Simulation summary

r2SCAN run on Fe3Co5 [Cmmm] finished: largest local moment = 3.05 Bohr magnetons, saturation magnetisation μ_0M_s = 2.35 T, absolute value of the spin polarization at E_F = 58 %, lowest energy among non-FM spin configurations, referenced to FM = 140 meV per magnetic atom
HSEsol run on BaMg8Hg15Cd8S32 [I-4] finished: magnetic moment = 0.00 μB per atom
r2SCAN run on Zr3CP [Cmcm] finished: ΔE_f = -1.18 eV per atom
r²SCAN+rVV10 run on tetragonal thallium indium ditelluride (110) (remark: about 1.0 eV more on a face of like energy) finished: χ (semilocal DFT) = 3.66 eV, IE (semilocal DFT) = 4.37 eV
HSE06 run on Mg₃NF₃ [Pm3̄m] finished: theoretical band-gap energy = 5.41 eV
DD-RSH-CAM with spin-orbit coupling run on alpha-bismuth tantalate finished: theoretical band-gap energy = 4.96 eV [observed: BiTaO4 (P-1): band gap = 3.06 eV (powder, UV-vis diffuse reflectance)]
r²SCAN+rVV10 run on Nb2PdSe6 [C2/m] finished: K_0 = 41 GPa
RPBE run on orthorhombic Fe3B [Pnma], (111) surface, slab: large finished: E_ad of H using RPBE = -0.81 eV
r2SCAN run on GdMnAl₄ [Pmma] finished: theoretical band-gap energy = 0.00 eV
r2SCAN run on ZrMnFe [Amm2] finished: energy cost of the most favourable interchange of two atoms of different species = -0.07 eV
r²SCAN+rVV10 run on Ag₂ZnIn₂S₅ (312) [Cm] finished: specific surface energy = 0.59 J/m^2
r2SCAN run on Zn₃P₂S₈ [P4̄n2] finished: magnetic moment = 0.00 μB per atom
r2SCAN run on ZrPd [Cmcm], neutral Pd vacancy finished: net magnetic moment of the vacancy supercell relative to the pristine supercell = 1.8 Bohr magnetons
r2SCAN run on LuPdGa [Pnma] finished: K_0 = 112 GPa
r2SCAN run on zinc-blende InP [F-43m], (110) surface finished: IP = 5.40 eV [observed: ionisation energy = 5.69 eV ((110) face, photothreshold)]
r2SCAN run on BaPtZn (101) [Pnma] finished: vacuum work function = 2.26 eV
r2SCAN run on NaAuGe [Imm2] finished: ΔE_f = -0.33 eV per atom
r2SCAN run on erbium selenite [P1̄] finished: density = 5.70 g/cm^3, decomposition energy (negative if stable) = -172 meV/atom
r²SCAN+U run on LuGa8V7O24 [P-3m1] finished: K_0 = 213 GPa
HSE06 run on kesterite Ag₂CdSnS₄ finished: volume = 24.8 Å³/atom
r2SCAN run on Ba₃La₄O₉ (0001) [R3] (remark: may be polar) finished: specific surface energy = 0.80 J/m^2
r²SCAN's bands with HSE06's correction to the gap (with spin-orbit coupling) run on CuCd₂GaTe₄ [I4̄2m], temperature: 300, doping: 20 finished: theoretical band gap with SOC (negative for band overlap) = 1.08 eV
r2SCAN run on Nb₄GaGeC₂ [P6̄m2] finished: surface energy for the energetically favored orientation and termination = 1.67 J/m^2, WF of the most easily formed facet in its most stable termination = 5.58 eV
r2SCAN run on Ca₄Al₂N [Cmmm] finished: ΔE_f = -0.58 eV per atom